Calculated properties

Task: estimate the LDA result for Re2SSeTe2 (space group P3m1, #156).
Answer: atomic volume 20 Å³ per atom

Q: What does GW (G0W0 from PBE) give for wurtzite AlN (space group P63mc) (+2.4% biaxial strain in the (11-20) plane, other dimensions held)?
A: The theoretical smallest direct gap is 5.335 eV.
In experiments on unstrained AlN (P63mc), the band gap is 6.23 eV (300 K).

Q: What does PBE give for Ti2O3 (space group R-3m) (at 1.5 GPa)?
A: The relative volume change is -7.239 %.

Task: estimate the r2SCAN result for Bi2NbO6 (space group Pbca, #61).
Answer: atomic volume 14 Å³ per atom
Experiment gives it a volume of 13.63 Å³/atom (295 K, diffraction).

Task: estimate the PBEsol result for O6Pb2SnTi (space group Pmm2, #25) (biaxial ε∥ = +0.75%, (001) plane).
Answer: electron effective mass m* 0.58 m_0

Task: estimate the PW91 result for CaCu4Lu2Zr (space group R-3m, #166) (uniaxial ε_[0001] = +1.5%, ε⊥ = 0).
Answer: theoretical VBM–CBM gap 0.0 eV

Q: What does PET-OMAD-S (machine-learned potential) give for wurtzite GeSi?
A: The transverse acoustic velocity vT in polycrystalline form is 3.457 km s⁻¹ and the Debye temperature (elastic) is 412.7 K.

Q: What does RPBE give for CdGaOs2Zn4 (space group R-3m, #166)?
A: The DOS near EF (about ±0.2 eV) is 0.395 states/eV per atom.